{"formula": "WMoSTe2Se", "sg": "Pmn2_1, #31", "case": "+2.4% isotropic strain within the (010) plane", "xc": "MACE-MPA-0+D3(BJ) (machine-learned potential)", "V/N [Å^3/atom]": 22.6}
{"formula": "Ba2ZrSnO6", "sg": "P4/mmm, #123", "case": "ordering with P4/mmm symmetry, 33% of pairs unlike", "xc": "LAK", "remark": "doubtful: it includes the strain energy of another functional's geometry", "configurational energy (Fm-3m ordering taken as zero) [meV/atom]": 15.16}
{"formula": "ZrBr4", "sg": "P2/c, #13", "xc": "r2SCAN+D3(BJ)", "cell parameter a [Å]": 6.702, "unit-cell edge length b [Å]": 7.803, "length of lattice vector c [Å]": 6.565, "D_calc [g/cm³]": 4.198, "mean NN distance [Å]": 2.550, "angle between the a and c axes of the conventional cell [°]": 108.8, "experiment": "ZrBr4 (cubic, Pa-3): density 3.98 g/cm³ (298 K)"}
{"formula": "TiMo", "sg": "Cmmm, #65", "case": "at a pressure of 12 GPa", "xc": "GGA-PBE", "density of states at the Fermi level [states/eV per atom]": 1.094, "average band velocity magnitude at E_F [10⁵ m/s]": 4.769}
{"formula": "CoNi2Cu2", "sg": "R-3m", "case": "-1.5% biaxial strain in the (0001) plane", "xc": "PET-OMat-S (machine-learned potential)", "E(ε) − E(0) [meV/atom]": 6.042, "⟨σ_∥⟩ (tension positive) [GPa]": -6.024}
{"formula": "Hf2ZrTiSi4", "sg": "Pmm2, #25", "xc": "PET-MAD-S 1.6 (machine-learned potential)", "lowest zone-center optical phonon frequency (negative if imaginary) [cm⁻¹]": 37.97}
{"formula": "Sr2SnMnO6", "sg": "P4/mmm, #123", "xc": "PET-OMat-S (machine-learned potential)", "remark": "not the ground state", "V/N [Å^3/atom]": 12.9}
{"formula": "CuGeO2", "sg": "P4/nmm, #129", "xc": "LAK", "DOS near E_F (about ±0.2 eV) [states/eV per atom]": 0.255}
{"formula": "Pb2SnTiO6", "sg": "Pm", "xc": "GGA-PBE", "electron band mass [mₑ]": 0.60}
{"formula": "CdZrO2Br2", "sg": "P4mm", "case": "at 2 GPa", "xc": "DFT-LDA", "hole effective mass m_h* harmonically averaged over directions [mₑ]": 1.510}
{"formula": "quartz-type GaAsO4", "xc": "DFT-LDA", "remark": "doubtful", "hole effective mass m_h* harmonically averaged over directions [mₑ]": 6.547}
{"formula": "CoNi3Si8", "sg": "P4/mmm", "case": "+2% biaxial strain in the (001) plane", "xc": "GGA-PBE", "out-of-plane strain normal to (001) [%]": -2.289}
{"formula": "LiNbO3-type ZnTiO3", "xc": "GGA-PBEsol", "lowest zone-center optical phonon frequency (negative if imaginary) [cm⁻¹]": 122.9, "relative permittivity ε_r (electronic contribution, averaged over directions)": 6.189, "polarization-averaged long-wavelength refractive index": 2.488, "n_e − n_o": -0.142}
{"formula": "TiZrO4", "sg": "P-4m2, #115", "case": "at a pressure of 3 GPa", "xc": "GGA-PBE", "theoretical bandgap [eV]": 2.38, "experiment": "TiZrO4 (alloy, Pbcn) at ambient pressure: band gap 3.65 eV (diffuse reflectance at room temperature)"}
{"formula": "Sr2OBr2", "sg": "Cmmm, #65", "xc": "SevenNet-0 (machine-learned potential)", "remark": "without LO-TO splitting", "highest phonon wavenumber at q = 0 (without LO–TO splitting) [cm⁻¹]": 363}
{"formula": "ScInN2", "sg": "C2/m, #12", "case": "uniaxial strain ∥ [001]: -1.2%", "xc": "PET-MAD-S 1.6 (machine-learned potential)", "V/N [Å^3/atom]": 11.9}